tetragonal LaNi$_{2}$Ga$_{2}$ in No. 139 by optPBE-vdW (remark: without LO-TO splitting) -> maximum zone-center phonon frequency (no LO-TO splitting) 232 cm-1
rhombohedral Cd$_{2}$Zn$_{3}$S$_{3}$Se$_{2}$ in No. 160 by Hartree-Fock (remark: without LO-TO splitting) -> maximum zone-center phonon frequency (no LO-TO splitting) 331 cm-1
cubic RuNiZnGa in No. 216 by optB88-vdW (remark: without LO-TO splitting) -> maximum zone-center phonon frequency (no LO-TO splitting) 231 cm-1
TiAuIn2 in P4/mmm, -1.2% uniaxial strain along [001] by DFT (PBEsol) (remark: without LO-TO splitting) -> maximum zone-center phonon frequency (no LO-TO splitting) 229 cm-1
CrB-type molybdenum monoboride, biaxially strained by -0.8% in the (001) plane by MACE-MPA-0 (machine-learned potential) (remark: without LO-TO splitting) -> maximum zone-center phonon frequency (no LO-TO splitting) 669 cm-1
rhombohedral LiThNSe in No. 166, sheared by +2.25% between the [11-20] and [1-100] axes by DFT (PBEsol) (remark: without LO-TO splitting) -> maximum zone-center phonon frequency (no LO-TO splitting) 557 cm-1
orthorhombic HfSn$_{2}$ in No. 63 by HSE06 hybrid DFT (remark: without LO-TO splitting) -> maximum zone-center phonon frequency (no LO-TO splitting) 181 cm-1
monoclinic CuCdGaS$_{3}$ in No. 8 by HSE06 hybrid DFT (remark: without LO-TO splitting) -> maximum zone-center phonon frequency (no LO-TO splitting) 377 cm-1
rhombohedral HfSeH$_{2}$ in No. 166 by optB88-vdW (remark: without LO-TO splitting) -> maximum zone-center phonon frequency (no LO-TO splitting) 1327 cm-1
dry ice (carbon dioxide), 6 GPa by DFT-LDA (remark: without LO-TO splitting) -> maximum zone-center phonon frequency (no LO-TO splitting) 2490 cm-1 [expt.: CO2 (alpha-CO2 (cubic), Pa-3): highest zone-centre phonon 2344 cm⁻¹ (film, 65 K, infrared transmission spectroscopy)]
monoclinic Pt$_{2}$Cu$_{3}$ in No. 12 by HSE06 hybrid DFT (remark: without LO-TO splitting) -> maximum zone-center phonon frequency (no LO-TO splitting) 204 cm-1
monoclinic PbCd$_{3}$Se$_{2}$Te$_{2}$ in No. 8, at the lattice parameters of PbGe$_{3}$Se$_{2}$Te$_{2}$ by DFT (PBEsol) (remark: without LO-TO splitting) -> maximum zone-center phonon frequency (no LO-TO splitting) 141 cm-1